Simulation summary

Formula & Symmetry & Case & Functional & Remark & Result & experiment \\
\hline
Ga3Sb2As & Imm2 & neutral F interstitial, 30-atom cell, from the pure elements & PBE & doubtful: it includes the strain energy of another functional's geometry & defect formation enthalpy ΔH$_{f}$ -1.92 eV & - \\
SnGe7C4 & P3m1 & - & PBEsol & - & lattice parameter along the a axis 3.506 Å; c-axis length 17.84 Å & - \\
NaGe3P3 & Pmc21 & neutral Ge vacancy (next to 1 Ge and 2 P), 28-atom cell & HSE06@PBE & doubtful: the cell, or its vacuum, may be too small for this result & calculated maximum bandgap in the neighbourhood of the Fermi energy 1.773 eV; calculated occupied-unoccupied gap 1.773 eV & undoped NaGe3P3 (Pmc21): band gap 2.06 eV (powder, diffuse reflectance) \\
PtSSe & - & two-dimensional crystal & PW91 & doubtful: it includes the strain energy of another functional's geometry & E$_{mix}$ (reference: PtS$_{2}$ and PtSe$_{2}$ sheets of the same type) 3.301 meV per atom & - \\
Hf$_{2}$Se$_{6}$Ti & R-3, #148 & two-dimensional crystal, 1 layer & PW91 & - & ionization energy 5.31 eV & - \\
Ge4SeS3 & Cm & - & LDA & - & calculated maximum bandgap in the neighbourhood of the Fermi energy 0.367 eV; calculated occupied-unoccupied gap 0.367 eV & - \\
AuBi$_{2}$ & - & (111) slab, about 8 Å thick, with Sb for the outermost Bi & r²SCAN+rVV10 & - & DOS within ~0.2 eV of E$_{F}$ 0.501 states/eV per atom & - \\
Ge$_{3}$Mg$_{2}$O$_{8}$ & C2/m, #12 & - & PBE+D3(BJ) & - & hole effective mass m$_{h}$* harmonically averaged over directions 2.603 mₑ & - \\
open-framework elemental silicon (Si24) & - & (0 0 1) face, 6.4 Å film, hydrogen-capped & PBEsol & - & ionization energy 4.53 eV & - \\
iron platinum (FePt) & R-3m, #166 & - & PBEsol & - & DOS within ~0.2 eV of E$_{F}$ 0.749 states/eV per atom; mean Fermi velocity ⟨v$_{F}$⟩ 4.530 10⁵ m/s; spin polarisation in the vicinity of the Fermi level -49.21 %; maximum local spin moment 2.892 Bohr magnetons & FePt (CuAuI type, P4/mmm): ordered moment 2.8 μB (for Fe, 300 K, ordered, moment parallel to c, neutron diffraction) \\
Hg$_{2}$Mg$_{3}$S$_{6}$Zn & P3m1, #156 & Hg-site Li (site 1 of 2), 1 in 6 & r²SCAN+D3(BJ) & - & substitution energy -1.13 eV & - \\
(10-11)-oriented α-elemental bismuth surface & - & 11.3 Å film & BLYP & - & E$_{vac}$ − E$_{F}$ 4.10 eV & Bi (rhombohedral, R-3m): work function 4.34 eV \\
Mg2ZnO3 & P3m1 & In substituting for Zn (site 1 of 2), 1 in 6 & LDA & - & substitution energy 1.15 eV & - \\
GaO$_{6}$Sc$_{3}$ & R-3, #148 & Sc-site Zr (site 1 of 2), 1 in 12 & r2SCAN & doubtful & net spin magnetisation per cell 0.059 Bohr magnetons; maximum local spin moment 0.007 Bohr magnetons & - \\
CuAl2-type RhZr$_{2}$ & - & - & PBEsol & - & DOS within ~0.4 eV of E$_{F}$ 1.243 states/eV per atom & - \\
Cu$_{2}$Ge$_{2}$La & I4/mmm, #139 & neutral Ge vacancy, 25-atom cell & PBEsol & - & mean outward NN displacement Δr around the defect -0.197 Å; largest atomic shift in the host crystal 0.242 Å & - \\
MgNbO$_{6}$Ta & P-42$_{1}$m, #113 & neutral Nb-on-Ta antisite defect, 36-atom cell, from the pure elements & PBEsol & - & defect formation enthalpy ΔH$_{f}$ 0.61 eV & - \\
SSb$_{4}$Se$_{2}$Te$_{3}$ & C2/m, #12 & - & PBE & - & formation energy from the elements -0.17 eV atom⁻¹ & - \\
CuO & P42/mmc & In substituting for Cu, 1 in 16 & PBE & - & DOS within ~0.4 eV of E$_{F}$ 0.560 states/eV per atom & - \\
SrCuFeO3 & Amm2 & (010) surface, 3.9 Å film & PBEsol & - & calculated electronic band gap 0.00 eV & - \\
hexagonal diamond Sn & P63/mmc & (0001) surface, 7.6 Å film, hydrogen-capped & PET-OMAD-S (machine-learned potential) & - & surface energy referenced to the bulk and molecular H$_{2}$ 0.408 J m-2 & - \\
(0001)-oriented Cu$_{3}$Sn surface & P6$_{3}$/mmc, #194 & 8.5 Å film & PBEsol & - & mean NN distance 2.600 Å; z$_{max}$ − z$_{min}$ of the slab's atomic positions 6.726 Å; min. internuclear distance 2.552 Å & - \\
(11-20)-oriented HfN$_{2}$Zr surface & P-6m2, #187 & 7.9 Å film & WC & - & DOS within ~0.2 eV of E$_{F}$ 0.537 states/eV per atom & - \\
CsGeBr2Cl & Cm & - & r2SCAN & - & density ρ 3.798 g/cm^3; mean NN distance 2.743 Å; lattice parameter along the a axis 8.081 Å; cell parameter along the b axis 7.915 Å; c-axis length 5.480 Å; β angle of the conventional unit cell 91.19 degrees & - \\